We ran GFN1-xTB (tight binding) on Ge-IV and found that its average DOS within approximately ±0.2 eV of the Fermi level is 0.176 states/eV per atom and its energy per atom referenced to the P63/mmc structure is 134.5 meV atom⁻¹.
In experiments on CrBO3 (R-3c), the volume is 8.59 Å³/atom (diffraction). We ran LDA on calcite-type CrBO3 and found that its atomic volume is 8.3 Å³ per atom.
When Mg4VN4 in P-43m (+2.4% biaxial strain in the (001) plane, other dimensions held) is calculated with PBE, the total magnetic moment per atom is 0.11 μ_B/atom.
When AgCu7O4 in C2/m is calculated with PBE (remark: doubtful), the lattice parameter b is 5.964 Å.
We ran PBE on a nanosheet of TiSnS4 and found that its VBM depth below vacuum is 6.39 eV.
When ordered Zr0.25Ti0.75O2 in P2/m (-3% biaxial strain in the (010) plane) is calculated with HSE06, the theoretical minimum direct band gap is 3.727 eV.
When RbYOS in Pmm2 is calculated with HSE06@PBE, the theoretical minimum direct band gap is 2.435 eV.
When HfZr3Ti2N6 in P-3m1 is calculated with PBE, the average DOS within approximately ±0.4 eV of the Fermi level is 0.343 states/eV per atom.
We ran PBEsol on ordered Hf0.4Zr0.6N in R-3m (-1.2% uniaxial strain along [1-100]) and found that its atomic volume is 11.6 Å³ per atom.
We ran MACE-MPA-0 (machine-learned potential) on Pb2HfZrO6 in P4/mmm (at 16 GPa) (remark: without LO-TO splitting) and found that its top zone-centre optical mode is 847 cm^-1.
We ran r2SCAN on a nanosheet of CdCoBr4 and found that its electron affinity χ is 5.27 eV.
We ran PBE on NbRuCoAl in P4mm (-1% uniaxial strain along [001]) and found that its average DOS within approximately ±0.2 eV of the Fermi level is 0.704 states/eV per atom, its ⟨v_F⟩ is 2.877 10⁵ m/s, its strain-induced change in total energy is 1.070 meV atom⁻¹ and its uniaxial stress σ (positive in tension) is -2.808 GPa.
We ran PBE on AgAs2 in I4/mcm and found that its atomic volume is 20.0 Å³ per atom.
When Y2CdSe4 in P3m1 (at 1 GPa) is calculated with revTPSS, the effective mass of electrons is 0.78 m0.
We ran PBEsol on TlScS2 in P63/mmc and found that its Hill-averaged shear modulus G_H is 32.18 GPa, its isotropic Young's modulus in the Voigt–Reuss–Hill (VRH) scheme is 81.28 GPa, its elastic tensor component C11 is 97.16 GPa, its elastic tensor component C12 is 32.97 GPa and its elastic tensor component C13 is 35.35 GPa.
When NbMoSSe3 in P3m1 (+0.5% biaxial strain in the (0001) plane) is calculated with GFN1-xTB (tight binding) (remark: doubtful: it relaxed to a cell whose proportions differ from the given one's by over 8%), the atomic volume is 18.4 Å³ per atom.
We ran PW91 on TiVO4 in Pc (+3% biaxial strain in the (010) plane, other dimensions held) and found that its total magnetic moment per atom is 0.17 μ_B/atom.
We ran PET-OMat-S (machine-learned potential) on Pt4Ni4Pd3Si5 in Pm (+2.25% shear strain between [010] and [001]) and found that its strain-induced change in total energy is 1.430 meV atom⁻¹ and its shearing stress is 1.443 GPa.
When In5ScN6 in P31m is calculated with GFN1-xTB (tight binding), the minimum optical phonon frequency ω_min at the Γ point (imaginary modes negative) is 72.10 cm^-1.
When Pd4Al3Pb in R3 is calculated with PET-MAD-S 1.6 (machine-learned potential), the elastic tensor component C44 is 41.18 GPa, the Poisson's ratio from the Hill-averaged bulk and shear moduli is 0.337, the longitudinal wave velocity of the polycrystalline aggregate is 4.511 km/s, the transverse sound velocity v_t of the polycrystalline aggregate is 2.238 km/s and the Debye temperature from elastic constants is 297.0 K.
Experiment gives unstrained Li3Bi (Fm-3m) a density of 5.06 g/cm³. Experiment gives unstrained Li3Bi (cubic BiF3 type, Fm-3m) a = 6.721 Å. When cubic Li3Bi in Fm-3m (-0.75% uniaxial strain along [111]) is calculated with PBEsol, the cell length a is 6.629 Å, the calculated density is 5.240 g/cm3, the mean NN distance is 2.855 Å, the distance from lithium to the closest atom in its first coordination shell is 2.855 Å, the distance from lithium to the furthest atom in its first coordination sphere is 2.875 Å and the average strain perpendicular to the loading direction is 0.007 %.
When Nb3WO8 in C2/m (-2.25% biaxial strain in the (001) plane) is calculated with r2SCAN, the cell length a is 9.693 Å, the lattice parameter b is 5.535 Å, the unit-cell parameter c is 5.075 Å, the calculated density is 7.204 g/cm3, the mean NN distance is 1.991 Å and the distance from oxygen to the closest atom in its first coordination shell is 1.946 Å.
When SnPtS4 in P3m1 (-1.6% uniaxial strain along [11-20]) is calculated with PBE+D3(BJ), the strain-induced change in total energy is 2.355 meV atom⁻¹ and the uniaxial stress σ (positive in tension) is -2.273 GPa.
When Hf6TiC7 in R-3m is calculated with PBE, the E_form is -0.98 eV atom⁻¹.
When ordered Al0.5In1.5O3 in R3 (-3% biaxial strain in the (10-10) plane) is calculated with PBE, the strain-induced change in total energy is 18.83 meV atom⁻¹ and the mean in-plane stress σ_∥ (positive = tensile) is -8.316 GPa.
We ran PBE on Ni9Pt2Co in P4/mmm and found that its total magnetic moment per atom is 0.69 μ_B/atom.
We ran PBEsol on HfMnPb2Si2 in C2/m (on the lattice of NbMnPb2Si2) and found that its mean NN distance is 2.678 Å and its average of the 10 shortest interatomic distances from the Hf site is 2.838 Å.
We ran HSE06 on Ag6GeCrS8 in Pm (-2% biaxial strain in the (010) plane) and found that its theoretical E_gap is 0.68 eV.
When Co2Pd in P-3m1 is calculated with MEAM (force field), the atomic volume is 12.5 Å³ per atom.
We ran r2SCAN on CoAg2Cu2 in R3m (+1.5% biaxial strain in the (0001) plane) (remark: doubtful) and found that its strain-induced change in total energy is 4.567 meV atom⁻¹.
When NbTi2VO8 in Cm is calculated with PET-OMat-S+D3(BJ) (machine-learned potential), the atomic volume is 12.7 Å³ per atom.
As measured, NiAl (Pm-3m) has a volume of 11.96 Å³/atom (diffraction). We ran r2SCAN on B2 NiAl in Pm-3m and found that its atomic volume is 11.7 Å³ per atom.